Simulation summary

Calculations on PtMoS4 (space group P2/m) with rev-vdW-DF2 yield a lattice constant a of 5.245 Å, a lattice constant b of 3.405 Å, a lattice constant c of 6.237 Å, a density of 6.252 g/cm³, a mean distance to the nearest neighbour of 2.415 Å and a β of the conventional cell of 91.15 °.
Calculations on iron monoboride (space group Pnma) (+1% equibiaxial strain in (010)) with PET-OMat-S (machine-learned potential) yield a volume of 8.1 Å³/atom. In experiments on unstrained FeB (Pnma), the volume is 8.23 Å³/atom (300 K, diffraction).
Calculations on NbTa7C8 (space group C2/m) (+1% equibiaxial strain in (001)) with GGA-PBE yield a volume of 11.4 Å³/atom.
Calculations on Nb2FeNaO6 (space group P4/mmm) with GGA-PBE yield a volume of 12.5 Å³/atom.
With GGA-PBEsol, we obtain for CoMoSiGe (space group Pmm2) (remark: doubtful: it includes the strain energy of another functional's geometry) a formation energy of -0.16 eV/atom.
With PET-OMAD-S (machine-learned potential), we obtain for tetragonal barium metatitanate (space group P4mm) (+2.4% equibiaxial strain in (100)) a lowest optical phonon at the zone centre (negative if imaginary) of -220.3 cm⁻¹.
Calculations on ScInAlGaN4 (space group P2/m) with r²SCAN yield a calculated smallest direct gap of 1.611 eV.
Calculations on Al3HgNi12 (space group P4/mmm) with GGA-PBE yield a formation energy of -0.27 eV/atom.
Calculations on tungstia (space group P-42_1m) with revPBE yield a formation energy of -2.12 eV/atom. As measured, WO3 (monoclinic, P21/c) has a formation enthalpy of -842.7 kJ/mol (298 K).
With GGA-PBEsol, we obtain for HgZn3Te4 (space group R3m) a formation energy of -0.30 eV/atom.
With GGA-PBE, we obtain for CoTiTe4 (space group P2/m) a density of states within about 0.2 eV of the Fermi level of 0.533 states/eV per atom.
With PET-MAD-S 1.6 (machine-learned potential), we obtain for Al4Ba (space group I4/mmm) (-3% equibiaxial strain in (100)) a volume of 22.6 Å³/atom.
Calculations on Mg2SnSiN4 (space group I-4) (-3% biaxial strain in the (001) plane, other dimensions held) with HSE06@PBE yield a calculated band gap of 3.81 eV.
With r²SCAN, we obtain for CrHfSb2 (space group P-3m1) (remark: not the ground state) a net magnetic moment of 0.77 μB/atom.
With RPBE, we obtain for 3C-carborundum (+3% equibiaxial strain in (111)) (remark: without LO-TO splitting) a highest zone-center phonon frequency of 755 cm-1. In the lab, unstrained SiC (3C (zinc blende), F-43m) shows a highest zone-centre phonon of 797.5 cm⁻¹ (292 K, FTIR reflectance).
With r2SCAN+rVV10, we obtain for ReSnS2Se2 (space group P3m1) a volume of 21.7 Å³/atom.
With GGA-PBEsol, we obtain for Bi2NiFe (space group Cmmm) a net magnetic moment of 0.62 μB/atom.
With GGA-PBEsol, we obtain for CuCo2CrO4 (space group C2/m) a net magnetic moment of 0.53 μB/atom.
Calculations on Na4Mn4PAs3 (space group Pmm2) (spins alternating (100) planes) with HSEsol yield a calculated band gap of 1.39 eV.
With r2SCAN+rVV10+SOC, we obtain for Mo5B6 (space group Cmmm) a density of states within about 0.4 eV of the Fermi level of 0.377 states/eV per atom.
Calculations on ZnSn3O4 (space group Pmm2) (-0.75% equibiaxial strain in (001)) with MACE-MPA-0+D3(BJ) (machine-learned potential) yield a volume of 17.9 Å³/atom.
Calculations on GaCs3P2 (space group C2/c) with GGA-PBE yield a mean distance from the Cs site to its first shell of neighbours of 3.687 Å.
Calculations on a 2D slab of MoWS4 (uniaxial strain ε_yy = +1%, y in-plane and ⊥ shortest lattice vector) with Stillinger-Weber (force field) yield a lowest optical phonon at the zone centre (negative if imaginary) of 140.8 cm⁻¹.
With SevenNet-0 (machine-learned potential), we obtain for antifluorite dimagnesium germanide a longitudinal speed of sound in a polycrystal of 4.947 km/s, a transverse speed of sound in a polycrystal of 2.569 km/s and an elastic Debye temperature of 305.4 K. As measured, it has a Debye temperature of 363 K.
With MACE-MPA-0 (machine-learned potential), we obtain for NiRuSi4 (space group R-3m) (remark: without LO-TO splitting) a highest zone-center phonon frequency of 343 cm-1.
With rev-vdW-DF2, we obtain for PtSnS4 (space group P-3m1) a formation energy of -0.45 eV/atom.
With EAM (force field), we obtain for AlCoNi (space group F-43m) a shear modulus (Hill average) of 11.40 GPa, a Young's modulus (Hill average) of 33.13 GPa, a Poisson's ratio (Hill average) of 0.453, a longitudinal speed of sound in a polycrystal of 5.044 km/s, a transverse speed of sound in a polycrystal of 1.474 km/s and an elastic Debye temperature of 201.7 K.
With GGA-PBEsol, we obtain for Li2PdO2 (space group Immm) (-0.75% uniaxial strain along [010]) a longest distance from Li to its first shell of neighbours of 2.042 Å and a mean transverse strain of 0.145 %.
Calculations on monoclinic Cr3Te4 (antiferromagnetic order between adjacent (010) planes) with GGA-PBEsol yield a volume of 22.1 Å³/atom.
Calculations on a 2D slab of BiSbSeTe2 (ε = +3% along the shortest lattice translation, zero transverse strain) with GGA-PBEsol yield a mean distance to the nearest neighbour of 2.981 Å, a height between the outermost atoms of 7.020 Å, a shortest distance from Bi to its first shell of neighbours of 3.030 Å and a longest distance from Bi to its first shell of neighbours of 3.062 Å.
With GFN1-xTB (tight binding), we obtain for SnSi5C6 (space group P3m1) (+2.4% equibiaxial strain in (0001)) a mean electron effective mass of 0.79 m_e.
With GGA-PBEsol, we obtain for HfTiN2 (space group P4/mmm) (remark: without LO-TO splitting) a highest zone-center phonon frequency of 575 cm-1.